CsKAuP (space group P21/m) was studied in PBEsol+D3(BJ), where its directionally averaged hole effective mass (harmonic mean) equals 1.296 m₀.
Ag2IrNiCu2Al2 (space group P-4m2, #115) was studied in PET-OMat-S (machine-learned potential), where its min. optical phonon freq. at Γ (imag. as negative) equals 73.47 cm⁻¹.
Within SOGGA, ZrNiCuSi2 (space group I-4m2, #119) (-1.2% uniaxial strain along [100]) is found to have a volume per atom of 14 A^3/atom.
Within DFT-r2SCAN, Mg5S4Te (space group I-4m2, #119) (+1% biaxial strain in the (001) plane) (remark: without LO-TO splitting) is found to have a highest Γ-point phonon frequency of 382 cm⁻¹.
Within DFT-PBEsol, Rb2SnGeSbBi (space group Cm, #8) is found to have a crystal density of 5.244 g/cm3, an average nearest-neighbor distance of 3.080 Å, a unit-cell parameter a of 27.84 Å, a b-axis length of 4.357 Å, a unit-cell parameter c of 7.507 Å and a β angle of the conventional unit cell of 105.4 deg.
Within DFT-r2SCAN, CoAuNi (space group I4mm, #107) is found to have an E_f of 0.1 eV per atom.
RbCaAs (space group P4/nmm, #129) was studied in SCAN, where its volume per atom equals 35 A^3/atom.
Ga2AlSbTe3 (space group Cm, #8) was studied in DFT-HSE06, where its CBM effective mass equals 0.21 m₀.
MoRu2 (space group Cmcm, #63) was studied in DFT-r2SCAN (remark: without LO-TO splitting), where its highest Γ-point phonon frequency equals 222 cm⁻¹.
hexagonal HfB2 (+2.25% biaxial strain in the (10-10) plane) was studied in DFT-HSE06, where its min. optical phonon freq. at Γ (imag. as negative) equals 417.1 cm⁻¹.
Au3Cu (space group Pm-3m) (+3.6% shear strain between [110] and [001]) was studied in DFT-r2SCAN, where its E_strained − E_unstrained equals 1.890 meV per atom and its shear stress equals 1.214 GPa.
Within DFT-HSE06, KTlS3 (space group Cmc21) is found to have a calculated minimum direct band gap of 1.740 eV.
Within DFT-r2SCAN, rhombohedral BaTiO3 (space group R3m, #160) (+1.5% uniaxial strain along [11-20]) is found to have a volume per atom of 13 A^3/atom. As measured, unstrained BaTiO3 (R3m) has a volume of 12.84 Å³/atom (diffraction).
Within rev-vdW-DF2, La4PAsSb2 (space group P2/m) (+1% uniaxial strain along [001], other dimensions held) is found to have an electronic density of states near the Fermi level (within about 0.2 eV) of 0.140 states/eV per atom.
TaMoSe3Te (space group P3m1, #156) was studied in DFT (LDA), where its calculated band gap equals 0.0 eV.
Within DFT-HSE06, MgCrO4 (space group P21/c) is found to have a crystal density of 1.632 g/cm3, an average nearest-neighbor distance of 1.672 Å, a unit-cell parameter a of 5.822 Å, a b-axis length of 9.916 Å, a unit-cell parameter c of 11.47 Å and a β angle of the conventional unit cell of 120.4 deg.
Within DFT-r2SCAN, HfTiZr6 (space group Cmmm) is found to have a volume per atom of 22 A^3/atom.
Within DFT-HSE06, BaMnWO6 (space group P312, #149) (-2% uniaxial strain along [11-20]) (remark: without LO-TO splitting) is found to have a highest Γ-point phonon frequency of 826 cm⁻¹.
Within DFT (LDA), Ag2AlSn (space group P4/mmm) is found to have an E_f of 0.0 eV per atom.
SrCa2LaRu (space group P4/mmm, #123) was studied in PET-OMat-S (machine-learned potential), where its volume per atom equals 36 A^3/atom.
Sc3BrCl2I6 (space group Cm, #8) was studied in HSE06+D3(BJ), where its calculated band gap equals 3.4 eV.
Within SCAN0, VN (space group I41md) (remark: doubtful) is found to have a calculated minimum direct band gap of 1.396 eV.
In2GaP3 (space group I-4m2, #119) was studied in DD-r²SCANH, where its calculated minimum direct band gap equals 1.630 eV.
Within DFT-HSE06, MgY3N (space group Pm-3m) (+3% biaxial strain in the (001) plane, other dimensions held) is found to have an E_strained − E_unstrained of 19.96 meV per atom and an average in-plane stress (tensile positive) of 4.474 GPa.
Within PET-MAD-S 1.6 (machine-learned potential), AuAlSe2 (space group P4_2/m, #84) is found to have a volume per atom of 29 A^3/atom.
NaCu2VSe4 (space group P-42m) was studied in DFT-HSE06, where its calculated band gap equals 1.7 eV.
ZrNbN2 (space group Pmmn, #59) was studied in DFT-HSE06, where its calculated band gap equals 0.0 eV.
Within vdW-DF-cx, Fe3GaAl2 (space group P4/mmm) is found to have a net magnetization of 0.3 μB/atom.
Within PBEsol+D3(BJ), Cd4Se3Te (space group P3m1, #156) (remark: doubtful: the gap is so narrow that the bands may be crossed or inverted) is found to have a calculated band gap of 0.0 eV.
Mg2NbPd3 (space group P4/mmm, #123) was studied in DFT-HSE06 (remark: without LO-TO splitting), where its highest Γ-point phonon frequency equals 294 cm⁻¹.
Within DFT-PBEsol, ScAuAg2 (space group P4mm, #99) is found to have a product of resistivity and electron mean free path, averaged over directions of 12.78 10⁻¹⁶ Ω m², a ρλ perpendicular to the c-axis of 15.54 10⁻¹⁶ Ω m², a ρλ along the c-axis of 9.427 10⁻¹⁶ Ω m² and a ν_VRH of 0.358.
InAl4NAs4 (space group R3m, #160) was studied in DFT-r2SCAN (remark: without LO-TO splitting), where its highest Γ-point phonon frequency equals 703 cm⁻¹.